{"compound": "rhombohedral LaAlO3", "space_group": "R-3c", "experimental value": "density = 6.532 g/cm³ (perovskite, from unit-cell volume), a = 3.788 Å (pseudocubic, single crystal, pseudocubic cell)", "method": "r²SCAN", "mass per unit volume [g/cc]": 6.513, "average nearest-neighbor distance ⟨d_NN⟩ [Å]": 2.027, "cell parameter a [Å]": 5.368, "c lattice constant [Å]": 13.11, "La-site bond length averaged over the 3 nearest neighbours [Å]": 2.523}
{"compound": "CsCl-type RbI", "system": "in the KI lattice", "experimental value": "RbI (Fm-3m): highest zone-centre phonon = 76 cm⁻¹ (film, far-infrared transmission)", "method": "PBE", "remark": "without LO-TO splitting", "maximum zone-center phonon frequency (no LO-TO splitting) [cm⁻¹]": 72}
{"compound": "AlNO4", "space_group": "#82", "method": "SevenNet-l3i5+D3(BJ) (machine-learned potential)", "C44 [GPa]": 25.68}
{"compound": "CuZn3O4 (copper zinc oxide)", "space_group": "#12", "system": "-0.5% biaxial strain parallel to (001)", "method": "r²SCAN", "theoretical bandgap [eV]": 0.74}
{"compound": "Pd2Ni2GeSi3", "space_group": "#6", "system": "+3% biaxial strain parallel to (001)", "method": "SevenNet-l3i5 (machine-learned potential)", "mean atomic volume [Å3/atom]": 14.3}
{"compound": "InGa3S4 (indium gallium sulfide)", "space_group": "#156", "system": "+3% strain applied along the [1-100] axis", "method": "LDA", "strain energy per atom [meV/atom]": 5.540, "uniaxial tensile stress (negative in compression) [GPa]": 2.730}
{"compound": "intermetallic LiAg3", "space_group": "#194", "system": "+2% biaxial strain parallel to (0001)", "method": "LDA (VWN)", "remark": "doubtful: it includes the strain energy of another functional's geometry", "strain energy per atom [meV/atom]": 13.27}
{"compound": "Hf2SnSiO8", "space_group": "#35", "method": "PBE", "hole conductivity effective mass (directional harmonic mean) [m0]": 2.022, "Hill shear modulus [GPa]": 111.5, "Young's modulus (Voigt–Reuss–Hill average) [GPa]": 284.4, "VRH Poisson's ratio": 0.276, "longitudinal wave speed c_L in a polycrystal [km s⁻¹]": 6.856}
{"compound": "intermetallic PtNi3", "space_group": "#47", "system": "+1.6% strain applied along the [010] axis", "method": "LDA", "electronic DOS in a window of about ±0.2 eV centered on the Fermi energy [states/eV per atom]": 1.684, "spin polarization near the Fermi level [%]": -63.71, "largest atomic spin magnetic moment [μB]": 0.665}
{"compound": "TiVO4 (titanium vanadium oxide)", "space_group": "#119", "system": "initial structure: F222", "method": "r2SCAN+D3(BJ)-ATM", "remark": "doubtful: it includes the strain energy of another functional's geometry", "energy difference ΔE with respect to the I-4m2 phase [meV/atom]": 0.01}
{"compound": "Pb2HfTiO6 (lead hafnium titanium oxide)", "space_group": "#44", "method": "LDA+U", "mean atomic volume [Å3/atom]": 12.8}
{"compound": "Sb4S3Se3", "space_group": "#11", "system": "-0.5% biaxial strain parallel to (001)", "method": "PET-MAD-S 1.6+D3(BJ) (machine-learned potential)", "strain energy per atom [meV/atom]": 0.270, "direction-averaged in-plane stress σ_ip (positive for tension) [GPa]": -0.332}